Calculated properties

Compound  Space group  Functional  Result  measured
LiGe3AsTe5  R3m, no. 160  HSE06+D3  computed minimum direct band gap 0.72 eV; computed band gap with SOC 0.34 eV; density ρ 6.33 g/cm³; ΔE vs. competing phases 21 meV/atom  -
Mg2GeSiP4  I-4, no. 82  DFT-HSE06  computed minimum direct band gap 2.10 eV; computed band gap with SOC 2.10 eV  -
Ag3PO4  P-43n  HSEsol  computed minimum direct band gap 1.83 eV; computed band gap with SOC 1.67 eV; density ρ 6.54 g/cm³; ΔE vs. competing phases 9 meV/atom  density = 6.37 g/cm³ (cubic, 298 K)
Cu2GaBSe4  I-4, no. 82  DFT-HSE06  computed minimum direct band gap 2.11 eV  -
Tl5Al3Se8  P-42m  DFT-HSE06  computed minimum direct band gap 1.07 eV; computed band gap with SOC 0.87 eV  -
Ag2InGaTe2Se2  C2, no. 5  DFT-HSE06  computed minimum direct band gap 1.12 eV  -
PaV3O6  R3  DFT-HSE06  computed minimum direct band gap 1.87 eV; density ρ 6.84 g/cm³; ΔE vs. competing phases 37 meV/atom  -
CaIn2Te4  I-4, no. 82  r²SCAN+rVV10  computed minimum direct band gap 1.87 eV  -
ZnAl2S4  Fd-3m  DFT-r2SCAN  computed minimum direct band gap 2.94 eV  -
Sn6SiO8  P63mc, no. 186  HSEsol  computed minimum direct band gap 2.39 eV; density ρ 5.43 g/cm³; ΔE vs. competing phases 65 meV/atom  -
GdLu3O6  Ibca, no. 73  DFT-HSE06  computed minimum direct band gap 5.15 eV; computed band gap with SOC 5.04 eV  -
Ca3SbN  Pm-3m  DFT-HSE06  computed minimum direct band gap 1.10 eV; computed band gap with SOC 0.97 eV  -
BaIn2F8  C2/m, no. 12  DFT-HSE06  computed minimum direct band gap 6.13 eV  -
BaCuSe2  P21/c, no. 14  DFT-HSE06  computed minimum direct band gap 2.28 eV  -
ordered Mg0.25Cd0.75S  Pmn21, no. 31  DFT-HSE06  computed minimum direct band gap 2.75 eV; computed band gap with SOC 2.73 eV  -
Ba2P2S6  P21/c, no. 14  DFT-HSE06  computed minimum direct band gap 4.25 eV; computed band gap with SOC 4.25 eV; density ρ 3.29 g/cm³; ΔE vs. competing phases -63 meV/atom  band gap = 4.3 eV (powder, 295 K, UV-vis diffuse reflectance)
Na2Zn2Se3  C2/c  DFT-HSE06  computed minimum direct band gap 2.61 eV; computed band gap with SOC 2.53 eV  -
pyrochlore Mn2In2O7  -  DFT-HSE06  computed minimum direct band gap 3.13 eV  -
Cd3In2S6  P3m1, no. 156  DFT-HSE06  computed minimum direct band gap 1.48 eV  -
Ag8Mg3Ga4MoF28  Pm  DFT-HSE06  computed minimum direct band gap 1.06 eV  -
Ba3Mn2O8  R-3m, no. 166  DFT-HSE06  computed minimum direct band gap 3.68 eV  -
K2PdAs2  Cmcm, no. 63  DFT-HSE06  computed minimum direct band gap 1.59 eV  -
InAsTe3  P21/c, no. 14  DFT-HSE06  computed minimum direct band gap 1.11 eV; computed band gap with SOC 1.00 eV  -
K2HgO2  I4/mmm, no. 139  DFT-HSE06  computed minimum direct band gap 3.71 eV  -
Cu2MgIn2S5  C2221  DFT-HSE06  computed minimum direct band gap 1.57 eV; computed band gap with SOC 1.56 eV  -
K2Zn(NH2)4  P21/c, no. 14  DFT-HSE06  computed minimum direct band gap 3.72 eV  -
CaZr(AsO4)2  I-4m2, no. 119  B3LYP  computed minimum direct band gap 5.86 eV; density ρ 4.48 g/cm³; ΔE vs. competing phases 39 meV/atom  -
CuMg2InS4  I-42m, no. 121  DFT-HSE06  computed minimum direct band gap 2.42 eV; computed band gap with SOC 2.41 eV  -
Si3As4  I-42m, no. 121  DFT-HSE06  computed minimum direct band gap 1.13 eV; computed band gap with SOC 0.54 eV  -
Y2Se3  R-3m, no. 166  DFT-HSE06  computed minimum direct band gap 3.15 eV  -
Cd5ZnO6  P31m, no. 157  DFT-HSE06  computed minimum direct band gap 1.23 eV  -
zinc blende GaAs  -  DFT-HSE06  computed minimum direct band gap 1.36 eV  band gap = 1.42 eV (zincblende, 298 K)